Computed values

* CdHg5Te6 (#156): DFT (PBEsol) volume per atom 34 A^3/atom
* Pd2AgSn2 (#156): DFT (PBEsol) volume per atom 19 A^3/atom
* TiMoCSi (#25): PET-MAD-S 1.6 (machine-learned potential) volume per atom 13 A^3/atom
* BiSb3S4Se2 (#8): rVV10 volume per atom 27 A^3/atom
* Cu2CdSiSe4 (#31), +3% uniaxial strain along [010]: HSE06 hybrid DFT volume per atom 23 A^3/atom
* PdIr2Si2 (#164): vdW-DF-cx volume per atom 15 A^3/atom
* LaNi4Cu (#216): SevenNet-0 (machine-learned potential) volume per atom 14 A^3/atom
* FeB (#63), +2.4% biaxial strain in the (001) plane: HSE06 hybrid DFT (remark: doubtful: the cells may be in different spin or electronic states, so their differences needn't come from the stated change) volume per atom 9 A^3/atom [experiment: unstrained FeB (Pnma): volume 8.23 Å³/atom (300 K, diffraction)]
* Y4ZrScZn6 (#12): r2SCAN meta-GGA volume per atom 21 A^3/atom
* Li2CaSi (#216): SCAN volume per atom 20 A^3/atom
* WZn2Ag (#123): vdW-DF3-opt1 volume per atom 15 A^3/atom
* AgAuSe (#11): r2SCAN meta-GGA volume per atom 25 A^3/atom